DFT results

With rVV10, we obtain for trigonal HfAs2O6F2 [P-3m1, #164] an average volume per atom of 15.0 Å^3/atom. With TASK, we obtain for monoclinic ScAsSe3 [P2_1/m, #11] (remark: doubtful) an electron effective mass of 0.37 m0. With DFT-LDA, we obtain for rhombohedral Al7P2As5 [R3m, #160] a computed bandgap of 1.28 eV. Calculations on LaIrRh [Imma] with DFT (PBEsol) yield a D(E) averaged from about 0.2 eV below to about 0.2 eV above E_F of 0.546 states/eV per atom, a Hill shear modulus of 59.89 GPa, an E_VRH of 161.2 GPa, a Drude plasma energy ħω_p averaged over directions of 2.979 eV, a directionally averaged resistivity–mean free path product of 22.91 10⁻¹⁶ Ω m² and a Poisson's ratio ν_H in the Hill approximation of 0.346. Calculations on rhombohedral ordered Cd0.4Hg0.4Zn0.2S [R3m, #160] (-1.5% biaxial strain parallel to (0001)) with r2SCAN meta-GGA yield a strain energy of 3.287 meV per atom and an average in-plane stress (tensile positive) of -1.444 GPa. With r2SCAN meta-GGA, we obtain for tetragonal Ni3Sn [I4/mmm, #139] a D(E) averaged from about 0.2 eV below to about 0.2 eV above E_F of 0.613 states/eV per atom, a Fermi velocity averaged over the Fermi surface of 4.134 10⁵ m/s, a Drude plasma energy ħω_p averaged over directions of 5.161 eV, an in-plane Drude plasma frequency of 4.392 eV, a Drude plasma energy ħω_p along the c axis of 6.430 eV and a directionally averaged resistivity–mean free path product of 9.346 10⁻¹⁶ Ω m². With DFT (PBEsol), we obtain for rock-salt GaN [Fm-3m] (+4.5% biaxial strain in the (110) plane) (remark: without LO-TO splitting) a highest optical phonon frequency at Γ of 203 cm^-1. When unstrained GaN (F-43m) is measured, the highest zone-centre phonon is 552 cm⁻¹. Calculations on chalcopyrite CdGeP2 [I-42d] with HISS yield a computed bandgap of 2.09 eV. In experiments on CdGeP2 (I-42d), the band gap is 1.8 eV. Calculations on tetragonal Sr3AlO4F [I4/mcm, #140] with r2SCAN+D3(BJ)-ATM yield a ΔE_f of -3.40 eV atom⁻¹. With r2SCAN meta-GGA, we obtain for KNa2P [Fm-3m] an incompressibility of 27 GPa. Calculations on monoclinic CsHF [C2/m, #12] (P = 3 GPa) with r2SCAN meta-GGA (remark: without LO-TO splitting) yield a highest optical phonon frequency at Γ of 4161 cm^-1. Calculations on Hf2ZrTi3Nb3Pd3 [Cmm2] with HSE06 hybrid DFT yield a D(E) averaged from about 0.4 eV below to about 0.4 eV above E_F of 0.722 states/eV per atom and a ΔH_mix relative to HfTiNbPd (P4mm) and ZrTiNbPd (P4mm) of -0.002 meV per atom. With PET-OMAD-S (machine-learned potential), we obtain for orthorhombic Ga6PAs4Sb [Pmm2, #25] an average volume per atom of 23.1 Å^3/atom. With HSE06 hybrid DFT, we obtain for orthorhombic Ga5N3PAs [Imm2, #44] (remark: doubtful) a computed bandgap of 0.24 eV. With HSE06+D3, we obtain for monoclinic SiSSe [C2/m, #12] (-4.5% biaxial (001) strain at constant perpendicular cell length) (remark: without LO-TO splitting) a highest optical phonon frequency at Γ of 611 cm^-1. Calculations on tetragonal ordered Cs0.5Rb0.5NaSe [P4mm, #99] with r2SCAN meta-GGA yield a ΔE_f of -1.31 eV atom⁻¹.